## Co3 Cu1 Ni4 (space group P3m1), biaxially strained by -3% in the (10-10) plane
PBEsol results
magnetic moment: 0.92 μB/atom

## CdCl2-type CoCl$_{2}$, +0.8% [11-20] uniaxial strain
vdW-DF-cx results
magnetic moment: 1.00 μB/atom

## Mn1 P1 S3 (space group C2/m), biaxially strained by -0.5% in the (001) plane
vdW-DF results
magnetic moment: 0.00 μB/atom

## suzukiite (BaVSi$_{2}$O$_{7}$)
PBE+U results
magnetic moment: 0.09 μB/atom

## LaFeO3 (space group Pm-3m)
PBE results
magnetic moment: 0.59 μB/atom
experiment: LaFeO3 (orthorhombic perovskite, Pnma): saturation moment per atom = 0.0088 μB (single crystal, in a saturating field, weak ferromagnetic moment of canted antiferromagnet, bulk)

## F4 Li2 Mn1 (space group P4$_{3}$22)
r²SCAN results
magnetic moment: 0.00 μB/atom

## Ag1 Ge1 Mn1 O4 (space group P6$_{2}$22)
PBE+U results
magnetic moment: 0.19 μB/atom

## Al1 Co1 Ti2 (space group P4/mmm)
MS2 results
magnetic moment: 0.23 μB/atom

## Rb2CrMo3O12 (space group R-3m)
PBE+U results
magnetic moment: 0.11 μB/atom

## Nb1 Se4 V1 (space group P-6m2), +1.6% biaxial strain in (0001), no Poisson relaxation
vdW-DF-cx results
magnetic moment: 0.14 μB/atom

## MnFePtNi5 (space group Immm), +1% uniaxial strain along [001]
r²SCAN results
magnetic moment: 1.33 μB/atom

## Ca1 Co1 O6 Si2 (space group C2/c), ferromagnetic configuration
LAK results
magnetic moment: 0.30 μB/atom

## Pb3Fe2WO9 (space group P-3m1)
r²SCAN results
magnetic moment: 0.00 μB/atom

## Fe1 O3 Zn2 (space group C2/c)
PBE+U results
magnetic moment: 0.00 μB/atom

## Sr2LaFeO6 (space group R-3)
PW91+U results
magnetic moment: 0.30 μB/atom

## layered LiNiO$_{2}$ (space group R-3m), biaxially strained by +1.2% in the (0001) plane
PBE results
magnetic moment: 0.25 μB/atom

## face-centered cubic Co
PBE+SOC results
magnetic moment: 1.63 μB/atom
experiment: saturation moment per atom = 1.7 μB (close-packed cubic)

## CrFeCl4 (space group Cm)
rev-vdW-DF2 results
magnetic moment: 1.31 μB/atom

## Pr2CuO4 (space group I4/mmm)
PBE results
magnetic moment: 0.50 μB/atom

## Al2 Mn1 Ni3 (space group P4/mmm)
LAK results
magnetic moment: 0.87 μB/atom

## Co1 Ni1 Pt2 (space group Cmmm)
PBEsol results
magnetic moment: 0.85 μB/atom

## Al1 Cu1 Mn6 (space group P4/mmm), using the Ni$_{6}$CuAl cell parameters
PBE results
remark: doubtful
magnetic moment: 0.73 μB/atom

## Co2 Fe3 Mn1 (space group P-3m1)
LDA results
magnetic moment: 1.81 μB/atom

## Cr1 Na3 O4 Rb2 (space group Ibam)
r²SCAN results
magnetic moment: 0.30 μB/atom

## CdCr$_{2}$S$_{4}$ thiospinel, +1% biaxial strain in (001), no Poisson relaxation
PBEsol results
magnetic moment: 0.86 μB/atom
experiment: unstrained CdCr2S4 (Fd-3m): saturation moment per atom = 0.8571 μB

## Al4 Co1 Ga4 Gd2 (space group P4/mmm), [110]–[001] shear strain: +2.4%
PBE results
magnetic moment: 1.25 μB/atom

## Ba3V2O5F2 (space group I4/mmm)
r²SCAN results
magnetic moment: 0.00 μB/atom

## PdPtNi2 (space group P2/m)
LDA results
magnetic moment: 0.53 μB/atom

## Fe1 Nb1 Se4 (space group P-6m2), biaxially strained by +1.2% in the (0001) plane
rev-vdW-DF2 results
magnetic moment: 0.26 μB/atom

## Ba3 Mn1 O9 Ru2 (space group P6$_{3}$/mmc)
PBE+U results
magnetic moment: 0.00 μB/atom

## Cd1 Ge1 Mn2 O6 (space group P-3m1), using the CdMn$_{2}$SiO$_{6}$ cell parameters
PBEsol results
magnetic moment: 0.77 μB/atom

## Cd1 Mn5 Te1 (space group P4/mmm)
WC results
magnetic moment: 0.00 μB/atom